Computed values

At the optB86b-vdW level, tetragonal LiHgPS4 in I-4 shows an atomic volume of 23.1 Å^3/atom.
According to DFT-r2SCAN, MgAl2Se2S2 in R-3m has an atomic volume of 23.1 Å^3/atom.
At the DFT-r2SCAN level, tetragonal Ga2SnTe in I-42d shows an atomic volume of 30.0 Å^3/atom.
At the DFT-HSE06 level, monoclinic Sr2Sn(OH)8 in P21/c shows an atomic volume of 9.9 Å^3/atom. When it is measured, the volume is 9.86 Å³/atom (diffraction).
At the DFT-HSE06 level, Zn5Se4S in R3m shows an atomic volume of 22.5 Å^3/atom.
At the DFT-r2SCAN level, NdB6 in Pm-3m shows an atomic volume of 10.1 Å^3/atom. When NdB6 (Pm-3m) is measured, the volume is 10.05 Å³/atom (diffraction).
At the DFT-r2SCAN level, orthorhombic AuTa2S4 in Imm2 shows an atomic volume of 21.3 Å^3/atom.
At the DFT-HSE06 level, GeVO(PO4) in P-1 shows an atomic volume of 12.7 Å^3/atom.
According to DFT-r2SCAN, monoclinic Ba8Pd8Zn8H in Cm (non-spin-polarized) has an atomic volume of 24.6 Å^3/atom.
At the DFT-r2SCAN level, Y2AgAl3 in R-3m shows an atomic volume of 20.3 Å^3/atom.
At the DFT-r2SCAN level, tetragonal W18Si36C in P-4m2 (non-spin-polarized) shows an atomic volume of 13.3 Å^3/atom.
According to DFT-r2SCAN, monoclinic Ca7Ir16NbO48 in C2/m has an atomic volume of 12.5 Å^3/atom.
According to DFT-r2SCAN, monoclinic Ag5Au2 in C2/c has an atomic volume of 17.4 Å^3/atom.
According to r2SCAN+rVV10, chalcopyrite copper indium diselenide in I-42d has an atomic volume of 24.2 Å^3/atom. Experiment gives it a volume of 24.24 Å³/atom (diffraction).
According to DFT-r2SCAN, orthorhombic Mn3FeGe2 in Amm2 has an atomic volume of 13.9 Å^3/atom.
At the r2SCAN+rVV10 level, cubic dicyanogen in Pa-3 shows an atomic volume of 16.7 Å^3/atom.
According to DFT-r2SCAN, Fe3Pt4Cu in P4/mmm has an atomic volume of 13.8 Å^3/atom.
At the DFT-HSE06 level, monoclinic Fe8PdGa7Te8O48 in C2 shows an atomic volume of 10.6 Å^3/atom.
At the DFT-r2SCAN level, tetragonal HfPd5Ge in P4/mmm shows an atomic volume of 16.0 Å^3/atom.
According to DFT-r2SCAN, cubic NbV in Pm-3m has an atomic volume of 16.1 Å^3/atom.
At the r2SCAN+rVV10 level, tetragonal InClF2 in P42/mnm shows an atomic volume of 17.3 Å^3/atom.
At the DFT-r2SCAN level, Nb5C4N in I4/m shows an atomic volume of 11.2 Å^3/atom.
According to DFT-r2SCAN, trigonal Co2Si3 in P-3m1 has an atomic volume of 11.6 Å^3/atom.
At the r2SCAN+rVV10 level, Mg2SiSe4 in Pnma shows an atomic volume of 23.1 Å^3/atom.